First-principles data

| crystal | space group | case | theory | V/N [Å^3/atom] | experiment |
|---|---|---|---|---|---|
| Ba3SrMo4O16 | P1 | +1.5% biaxial strain in the (010) plane | r²SCAN | 16.5 | - |
| GaInN5Sc3 | I4mm | -1% uniaxial strain along [001] | SevenNet-0 (machine-learned potential) | 11.4 | - |
| Au2Ni3Sn2 | Cm | -1.6% uniaxial strain along [010] | PET-OMat-S (machine-learned potential) | 16.8 | - |
| As2GaIn | Cm | - | PET-MAD-S 1.6 (machine-learned potential) | 25.6 | - |
| Ba2TiZrO6 | P4/mmm | at 6 GPa | rigid-ion Morse (force field) | 13.4 | - |
| B2 MnPt | - | at 10 GPa | PET-OMat-S (machine-learned potential) | 14.2 | MnPt (P4/mmm) at ambient pressure: volume 14.66 Å³/atom (diffraction) |
| AgSe2Tl | I-42d | at 1.5 GPa | GGA-PBEsol | 27.5 | AgSe2Tl (P-31m) at ambient pressure: volume 28.01 Å³/atom (diffraction) |
| AgBiO2 | R-3m | - | GGA-PBE | 18.9 | - |
| Ga3Al2As5 | R3m | - | PBEsol+D3 | 22.9 | - |
| Pb2STe | P4/nmm | at 1.5 GPa | CHGNet 0.3.0 (machine-learned potential) | 30.7 | - |
| SSe3Sn6Te2 | Pm | - | DFT-LDA | 26.9 | - |
| Sn (elemental tin) | R-3 | - | GGA-PBEsol | 30.2 | Sn (I41/amd): volume 27.05 Å³/atom (diffraction) |
| CaO6SrZr2 | P4/mmm | - | GGA-PBEsol | 13.9 | - |
| stannite Cu2HgSiTe4 | - | -0.75% uniaxial strain along [110] | r²SCAN | 27.9 | - |
| AsBaBiMn | I4/mmm | - | PET-OMat-S (machine-learned potential) | 29.6 | - |
| CoIn3 | P4_2/mnm | - | SevenNet-l3i5 (machine-learned potential) | 21.3 | volume 20.70 Å³/atom (diffraction) |
| GaNbTe2 | P-3m1 | - | PET-OMAD-S (machine-learned potential) | 24.2 | - |
| Ga6InSb7 | Imm2 | +0.75% uniaxial strain along [010] | MACE-MPA-0 (machine-learned potential) | 30.8 | - |
| 6H-carborundum | P6_3mc | +0.8% biaxial strain in the (0001) plane | PET-OMAD-S (machine-learned potential) | 10.5 | unstrained SiC (6-layer polytype, P63mc): volume 10.36 Å³/atom (diffraction) |
| AlCr4CuS8 | F-43m | - | PET-OMat-S (machine-learned potential) | 17.6 | - |
| Ga3Al | I4/mmm | at 16 GPa | GGA-PBE | 15.2 | - |
| Al2Cu | P-3m1 | -1% biaxial strain in the (0001) plane | WC | 14.2 | unstrained Al2Cu (I4/mcm): volume 14.96 Å³/atom (diffraction) |
| γ′-trinickel aluminide | - | at 4 GPa | PET-OMat-S (machine-learned potential) | 11.0 | - |
| CN4Ta4W | P3m1 | - | GGA-PBEsol | 10.6 | - |
| Ba2IrO4 | I4/mmm | - | MACE-MPA-0 (machine-learned potential) | 16.0 | - |
| MgSnN2 | I-42d | - | GGA-PBEsol | 14.3 | - |
| BiSb3Se6 | R3m | - | PBE+D3 | 27.7 | - |
| Cs2O6SSeZn | R-3m | +1% biaxial strain in the (0001) plane | GGA-PBEsol | 16.9 | - |
| beta-germanium(IV) nitride | P6_3/m | - | GGA-PBE | 12.7 | - |
| Si4TaTi2W | Pmm2 | -2% biaxial strain in the (100) plane | GGA-PBEsol | 14.6 | - |
| Ba2YInSe5 | Cmc21 | +1% biaxial strain in the (001) plane | r²SCAN | 30.7 | unstrained Ba2YInSe5 (Cmc21): volume 29.37 Å³/atom (153 K, diffraction) |
| GaInO6Y2 | P-6m2 | +1% biaxial strain in the (0001) plane | PET-OMAD-S (machine-learned potential) | 13.3 | - |